DFT results

Crystal & Space group & Case & Method & Volume [Å³/atom] & experiment \\
\hline
Co1 Mo1 Si1 & P-62m & - & AM05 & 12.3 & - \\
Ge1 Pt1 Zr1 & F-43m & at 1.5 gigapascals & MACE-MPA-0 (machine-learned potential) & 19.6 & Ge1 Pt1 Zr1 (Pnma) at ambient pressure: volume = 16.91 Å³/atom (295 K, diffraction) \\